First-principles data

Formula; Space group; Case; Method; Remark; Mean atomic volume [Å³/atom]; measured
CsNaTe; F-43m; -; rSCAN; -; 49; -
Nb2VC2; R-3m; -; GGA-PBEsol; -; 12; -
MgGeO3 ilmenite; -; -3% uniaxial strain along [0001]; r2SCAN+D3(BJ); -; 9; unstrained MgGeO3 (R-3): volume = 9.67 Å³/atom (diffraction)
Al2Mo; Pmmn; -; optPBE-vdW; -; 16; -
AgCN; P6mm; -; rev-vdW-DF2; -; 17; -
AlGaBeSe4; I-4; +1.6% biaxial strain in the (001) plane; WC; -; 22; -
Sc3Gd3TeO12; R3; -; HSE; -; 13; -
MoCu3; Pmmm; -; HSE; -; 13; -
MoCs2OF5; I4mm; -3.6% biaxial strain in the (001) plane; DFT-LDA; -; 18; -
chalcopyrite GaAgSe2; -; -; HISS; -; 25; volume = 24.26 Å³/atom (diffraction)
YCo4Ga; F-43m; -; r²SCAN; -; 14; -
PdLaGe2Si; I4mm; +2% biaxial strain in the (100) plane; AM05; -; 20; -
HgBeS2; Cm; -; GGA-PBEsol; -; 19; -
Pd3Si2; P-3m1; -; SCAN; -; 15; -
MoPt2-type Pt2V; Immm; -1.5% biaxial strain in the (010) plane; r²SCAN; -; 14; unstrained Pt2V (Immm): volume = 14.39 Å³/atom (diffraction)
Ni2Cu2Al; I4/mmm; -1% biaxial strain in the (001) plane; r²SCAN; -; 11; -
InTiHf2C; P4/mmm; -; SG4; -; 17; -
InZnAgMn; P4mm; -0.75% uniaxial strain along [110]; HSE; doubtful: it relaxed to a cell whose proportions differ from the given one's by over 8%; 18; -
TiPd2; I4/mmm; -1% uniaxial strain along [001]; TPSS; -; 15; -
Au2RhSc; P4/mmm; -; PET-OMat-S (machine-learned potential); -; 17; -
Al5PAsSb3; R3m; -; GGA-PBEsol; -; 26; -
C49 ZrSi2; -; -; r²SCAN; -; 17; volume = 16.79 Å³/atom (diffraction)
TiV; Imma; -; HSE; -; 15; -
Ru3TaB; Pm-3m; -; r²SCAN; -; 13; -
LaKSe2; R-3m; -; PET-OMat-S (machine-learned potential); -; 33; -
TiWRhAl3; Amm2; -; r²SCAN; -; 15; -
cubic ZrMgF6; -; -; r²SCAN; -; 16; -
HfMo2NbN4; Pmm2; -; GGA-PBEsol; -; 10; -
AuFrS; Cmcm; -; DFT-LDA; -; 35; -
AlNiRuNb; I-4m2; at 2 GPa; HSE; -; 14; -
c-BP; -; -2% uniaxial strain along [110]; BLYP; -; 12; unstrained BP (F-43m): volume = 11.77 Å³/atom (diffraction)
L12 Pt3Ag; Pm-3m; -; GGA-PBEsol; -; 15; volume = 14.83 Å³/atom (diffraction)